Calculated properties

DD-RSH-CAM predicts that SnBaO3 in R-3, no. 148 has a theoretical largest gap near E_F of 5.893 eV and a theoretical gap between the highest occupied and lowest unoccupied levels of 5.893 eV. In the lab, SnBaO3 (Pm-3m) shows a band gap of 3.0 eV.
HSE06+SOC gives Lu substituting for Ag in AgAlTe2 in I-42d (1 in 10) (remark: doubtful: the k-mesh, or the interpolation on it, may be too coarse) a theoretical largest gap near E_F of 1.630 eV, a total magnetization of the cell of 0.000 Bohr magnetons and a highest spin moment of any atom of 0.000 Bohr magnetons. Measurements on undoped AgAlTe2 (I-42d) find a band gap of 2.35 eV.